Calculated properties

1. Mo2SSe3 (P3m1), +1.5% biaxial strain in the (0001) plane: GFN1-xTB (tight binding) (remark: doubtful: it relaxed to a cell whose proportions differ from the given one's by over 8%) volume 20.1 Å^3/atom
2. Ag6ZnGa (P4/mmm): HSE06 theoretical band gap 0.00 eV
3. C7H11NO4 (P2_1), pressure: 4 GPa: r2SCAN+rVV10 (remark: doubtful) average electron effective mass 3.81 m₀
4. BiAsSe3 (R3m): rVV10 formation energy from the elements -0.22 eV atom⁻¹
5. Cs2SiH6 (Fm-3m), ε_[001] = +1%, uniaxial: LDA average electron effective mass 0.41 m₀
6. Sr2Pt6Sn (C2/m): r2SCAN avg. 1NN shell distance (Pt site) 2.806 Å
7. SrCa3MgIn3 (R3m), R3m order with 25% unlike pairs: SevenNet-0 (machine-learned potential) volume 30.4 Å^3/atom
8. Ba3NiO4 (R-3c), +0.5% (0001) biaxial strain: PBEsol magnetization M 0.25 μ_B/atom
9. Sc2TaNbO8 (Pnc2), +2.4% (001) biaxial strain: PBEsol (remark: doubtful: the result may have an error that comes from the set-up or the analysis) average electron effective mass 1.12 m₀
10. CoPt2Zn (P4mm): MACE-MPA-0 (machine-learned potential) formation energy from the elements -0.17 eV atom⁻¹
11. Au4Ag2Cd3 (C2/m), -0.8% (010) biaxial strain: MACE-MPA-0 (machine-learned potential) E_strained − E_unstrained 0.789 meV per atom, mean in-plane stress σ∥ (positive = tensile) -0.793 GPa
12. Zr2MoSb (P4/mmm): SOGGA volume 19.5 Å^3/atom
13. ordered In0.75Ga0.25As (Amm2), +1.5% (001) biaxial strain: r2SCAN volume 29.0 Å^3/atom
14. TiPt3Cu2 (Cmmm): PET-OMAD-S (machine-learned potential) lowest ω_opt(Γ) (< 0 if imaginary) 93.75 cm^-1
15. Cr2S2ClI (Pmm2): TM highest spin moment of any atom 2.959 Bohr magnetons
16. Zr2MoGe2 (P4/mbm), +1% (100) biaxial strain: r2SCAN volume 18.0 Å^3/atom
17. SnGe2O4 (Pmc2_1): MACE-MPA-0 (machine-learned potential) B0 63 GPa
18. Ga2Al4P5As (P3m1), -1.5% (0001) biaxial strain: PBEsol absorption edge at α = 10 μm⁻¹ 2.834 eV, spectral reflectance at 589 nm 31.92 %, RI at 589 nm 3.597, k at 589 nm 0.032, RI at 193 nm 1.286, k at 193 nm 2.780
19. ordered Al0.5Ga0.5B2 (Fddd): r2SCAN volume 8.9 Å^3/atom
20. K4HgP2 (R-3m), -0.5% (11-20) biaxial strain: CHGNet 0.3.0 (machine-learned potential) volume 35.6 Å^3/atom [experiment: unstrained K4HgP2 (R-3m): volume = 35.78 Å³/atom (diffraction)]
21. AgGaS2 (R3m): HSEsol theoretical band gap 1.58 eV [experiment: AgGaS2 (chalcopyrite, I-42d): band gap = 2.64 eV (298 K, direct)]
22. LaNiGe (P6_3/mmc): MACE-MPA-0 (machine-learned potential) lowest ω_opt(Γ) (< 0 if imaginary) 68.10 cm^-1
23. Ag2MgZrSeS3 (Pm): PBEsol volume 21.0 Å^3/atom
24. Nb5Mn (P4/mmm), ε_[100] = -1%, uniaxial: r2SCAN average DOS within approximately ±0.2 eV of the Fermi level 0.911 states/eV per atom, E_strained − E_unstrained 0.892 meV per atom, uniaxial stress (tension positive) -1.835 GPa